{"compound": "ordered Mg0.5Zn0.5O", "space_group": "R-3m", "system": "point defect N(O), biaxially strained by +2.4% in the (0001) plane ({111} in cubic notation), substituted fraction 1/14", "method": "SevenNet-l3i5 (machine-learned potential)", "substitutional energy [eV]": 4.42}
{"compound": "PtAu", "space_group": "P4/mmm", "method": "RPBE", "remark": "doubtful", "electronic DOS in a window of about ±0.4 eV centered on the Fermi energy [states/eV per atom]": 0.765}
{"compound": "ReLiSrBaO6", "space_group": "F-43m", "method": "DFT-PBE", "remark": "doubtful", "hole effective mass m_h* harmonically averaged over directions [m₀]": 1.851}
{"compound": "(100) Mo2TiHfSi4 surface", "space_group": "C2/m", "system": "thickness t = 18.8 Å", "method": "DFT-r2SCAN", "surface formation energy [J m-2]": 2.23}
{"compound": "(100) beta-Ga2O3 surface", "system": "thickness t = 6.1 Å", "method": "PW91", "EA [eV]": 5.14, "expt.": "electron affinity = 4 eV (single crystal, (100) face, photoemission spectroscopy)"}
{"compound": "AlLaSi", "space_group": "I41md", "system": "point defect La(Al)×, 30-atom simulation cell, with respect to the elemental phases", "method": "DFT-r2SCAN", "defect formation enthalpy ΔH_f [eV]": 2.51}
{"compound": "ReCrO4", "space_group": "P-43m", "system": "point defect N(O), 12.5% N doping", "method": "r2SCAN+rVV10", "computed HOMO-LUMO gap [eV]": 0.000}
{"compound": "AsI3", "space_group": "P-31m", "system": "nanosheet, 4-layer stack", "method": "HSE06+D3(BJ)", "EA [eV]": 3.93}
{"compound": "Sn2SiGe3", "space_group": "P3m1", "system": "point defect V(Ge)× (next to 1 Ge and 3 Si), 24-site supercell", "method": "DFT-PBEsol", "mean outward NN displacement Δr around the defect [angstrom]": -0.589, "maximum change in position of a host atom [angstrom]": 2.139}
{"compound": "Al4As3PO16", "space_group": "I-4", "method": "DFT-PBEsol", "conduction-band effective mass [m₀]": 0.63}
{"compound": "Cs12O2Br5Cl3", "space_group": "R32", "method": "DFT-PBEsol", "Hill-averaged shear modulus G_H [GPa]": 6.62, "Hill-averaged Young's modulus [GPa]": 16.61, "highest zone-center phonon frequency of the computed cell [cm^-1]": 217.4, "mixing enthalpy with respect to R-3c Cs6OCl4 and R-3c Cs6OBr4 [meV atom⁻¹]": 5.404, "polycrystalline Poisson's ratio ν (Hill average)": 0.256, "polycrystalline longitudinal sound velocity [km/s]": 2.235}
{"compound": "Cu7InO4", "space_group": "C2/m", "system": "point defect V(Cu)× (site 4 of 4), 24-site supercell", "method": "RPBE", "computed largest gap near E_F [eV]": 0.274, "computed HOMO-LUMO gap [eV]": 0.000}